Computed values

formula	space group	functional	remark	result	expt.
Na$_6$Si$_3$OS$_8$	P2$_1$/c	vdW-DF-cx	-	average volume per atom 21.9 Å3/atom	-
hessite (disilver telluride)	-	GGA-PBE	-	cell length a 8.021 angstrom; unit cell dimension b 4.528 angstrom; lattice parameter c 9.142 angstrom; angle between the a and c axes 122.03 degrees	a = 8.162, b = 4.467, c = 8.973 Å (monoclinic beta phase, P21/c setting, on the paper's own axes)
Fe2SiO4	Pnma	HSEsol	in its own antiferromagnetic order	net spin moment 0.00 μB per atom	-
Cs$_3$Nb$_2$AsSe$_{11}$	Cc	SCAN	-	cell length a 15.357 angstrom; unit cell dimension b 14.089 angstrom; lattice parameter c 10.307 angstrom; angle between the a and c axes 97.48 degrees	-
L12 CrPt$_3$	Pm-3m	LAK	-	cell length a 3.956 angstrom	a = 3.873 Å (diffraction)
tetragonal WSi2	I4/mmm	GGA-PBE	-	C33 532 GPa; C44 199 GPa; C66 200 GPa	C33 552.3 GPa, C44 211.6 GPa, C66 217.5 GPa
RbPb$_2$Cl$_5$	P2$_1$/c	r²SCAN+D3	-	cell length a 8.975 angstrom; unit cell dimension b 7.966 angstrom; lattice parameter c 12.502 angstrom; angle between the a and c axes 90.13 degrees	-
cubic sodium chlorate	-	r²SCAN+D4	-	average volume per atom 13.8 Å3/atom	volume 14.12 Å³/atom (diffraction)
jeppeite (potassium hexatitanate)	-	PBE+D3	-	average volume per atom 12.7 Å3/atom	volume 12.73 Å³/atom (diffraction)
rutile nickelous fluoride	-	rVV10	-	cell length a 4.696 angstrom; lattice parameter c 3.112 angstrom	a = 4.651, c = 3.084 Å (tetragonal)
LiAl(PO4)(OH)	P-1	RPBE	-	ε$_{inf}$ 2.72	-
3R-LaCuO$_2$	-	PBEsol, harmonic, on the crystal relaxed again in that	without LO-TO splitting	highest-frequency Γ mode without LO–TO splitting 649 cm-1	highest zone-centre phonon 652 cm⁻¹ (3-layer polytype, powder, Raman)
Ni	Fm-3m	r²SCAN	-	C33 311 GPa; C44 147 GPa; C66 147 GPa	C44 124.7 GPa (single crystal, 293 K, adiabatic)
D03 Fe$_3$Ga	-	HSE06+D3	-	net spin moment 2.19 μB per atom	-
tetragonal Mo5Si3	I4/mcm	optB86b-vdW	-	average volume per atom 14.3 Å3/atom	volume 14.17 Å³/atom (diffraction)
A-type Pr2O3	P-3m1	GGA-PBE	-	average volume per atom 16.3 Å3/atom	Pr2O3 (P321): volume 15.40 Å³/atom (diffraction)
Cs$_2$ZnGe$_3$S$_8$	P2$_1$/c	r²SCAN-L	it relaxed far from the starting structure	E$_f$ -0.83 eV atom⁻¹	-
pyrite-type ruthenia	-	RPBE	-	spin magnetic moment of Ru 0.00 μB	-
rock-salt EuS	Fm-3m	HSE	-	incompressibility 50 GPa	bulk modulus 61 GPa (high-pressure compression)
BiCuOSe (bismuth copper selenium oxide)	P4/nmm	HSEsol	-	cell length a 3.878 angstrom; lattice parameter c 8.888 angstrom	a = 3.919, c = 8.907 Å (tetragonal ZrCuSiAs type, 300 K, powder XRD)
Re$_4$Si$_7$	Cm	GGA-PBE	-	cell length a 23.270 angstrom; unit cell dimension b 3.157 angstrom; lattice parameter c 8.340 angstrom	-
zinc-blende ZnS	-	r²SCAN+D3	-	ω$_{max}$(Γ) with LO-TO splitting 348 cm-1; LO phonon frequency at Γ 348 cm-1	zone-centre LO phonon 349 cm⁻¹ (zincblende, 300 K)
KCN	Pmmn	SCAN	-	calculated E$_g$ 5.64 eV	-
BiSbTeSe$_2$	R3m	revPBE+D3	-	ε$_{inf}$ 33.8	BiSbTeSe2 (alloy, R-3m): electronic permittivity 35 (in the basal plane, infrared reflectance and interference fringes)